Calculated properties

[rMGGAC] Cu2ZnSiSe2Te2 (C2) (remark: doubtful: the run may have ended in a false, metastable or unconverged electronic or spin state): hole conductivity effective mass (directional harmonic mean) = 0.377 m₀
[r2SCAN] Fr2NiF6 (Fm-3m): formation enthalpy = -2.45 eV/atom
[HSE12s] Ta7Ir (Im-3m): B_0 = 229 GPa
[LDA] Mg4IrNiIn2 (P-6m2), on the lattice of Mg4IrPtIn2: DOS near E_F (about ±0.2 eV) = 0.540 states/eV per atom
[r2SCAN] Mg4TeSeS10 (P-1), at 1 GPa: DOS near E_F (about ±0.4 eV) = 0.212 states/eV per atom
[PBEsol] manganese (Mn) (Fm-3m), under 10 GPa pressure: volume = 10.0 Å3/atom [measured: Mn (I-43m) at ambient pressure: volume 12.20 Å³/atom (diffraction)]
[PBEsol] TiN (P-6m2), on the lattice of MoN: B_0 = 227 GPa [measured: unstrained TiN (Fm-3m): bulk modulus 282 GPa (powder, radial X-ray diffraction in a diamond-anvil cell at 54.7 degrees)]
[r2SCAN] CsKTeF6 (P312), +3.6% shear, axes [0001] and [11-20]: median energy of optical excitations = 9.300 eV, energy difference ΔE with respect to the unstrained lattice = 0.409 meV/atom, shearing stress (τ) = 0.174 GPa
[HSE06+D3(BJ)] C6H22Br4N2Sn (P-1), on the lattice of C6H22Cl4N2Sn: calculated band gap E_g = 5.21 eV
[PBEsol+U] Gd2CN2O2 (P-3m1), biaxially strained by +0.75% in the (0001) plane: largest atomic spin magnetic moment = 6.850 μB
[DD-PBE0] Na2AlH5 (P4/mmm), biaxially strained by +3.6% in the (110) plane: calculated band gap E_g = 4.24 eV
[MACE-MPA-0 (machine-learned potential)] LaCrH6 (R-3m) (remark: not the ground state): volume = 9.3 Å3/atom
[HSE06+D3] Ga5Al3Se5S3 (P3m1): a = 3.683 angstrom, unit-cell parameter c = 32.64 angstrom, calculated density = 3.986 g/cm³, mean nearest-neighbor separation = 2.402 angstrom, shortest Ga nearest-neighbour distance = 2.357 angstrom, distance from Ga to its farthest first-shell neighbor = 2.496 angstrom
[EV93] ZrSn2S6 (P-31c): hole conductivity effective mass (directional harmonic mean) = 1.163 m₀
[PET-OMat-S (machine-learned potential)] PbZn4Se5 (I-4m2) (remark: without LO-TO splitting): top zone-centre optical mode = 219 cm-1
[MGGAC] BaSr2Hg4 (Immm): DOS near E_F (about ±0.2 eV) = 0.809 states/eV per atom
[r2SCAN] RuPtRhAl (F-43m): average v_F = 2.134 10⁵ m/s
[MS1] UIrPb2 (Immm): DOS near E_F (about ±0.4 eV) = 0.995 states/eV per atom, spin polarization near the Fermi level = 30.00 %, largest atomic spin magnetic moment = 2.815 μB
[PBEsol] CuAu-ordered GaP0.5As0.5 (P-4m2), biaxially strained by +2% in the (001) plane: lowest q = 0 optical phonon frequency ν_opt (minus sign if imaginary) = 87.31 cm-1
[PBEsol] brownmillerite barium indate, biaxially strained by +0.5% in the (001) plane: volume = 17.0 Å3/atom [measured: unstrained Ba2In2O5 (Ima2): volume 16.97 Å³/atom (diffraction)]
[PBEsol] Ti2Nb4Mo8AlAg (C2/m): volume = 15.8 Å3/atom
[PBEsol] CoNi2Cu3Sn6 (P3m1): DOS near E_F (about ±0.4 eV) = 0.490 states/eV per atom
[PBEsol] PdAg2Te (Cmcm) (remark: without LO-TO splitting): top zone-centre optical mode = 223 cm-1
[PET-MAD-S 1.6 (machine-learned potential)] Zr2PdSi2 (Immm), +2% uniaxial strain parallel to [010]: volume = 17.1 Å3/atom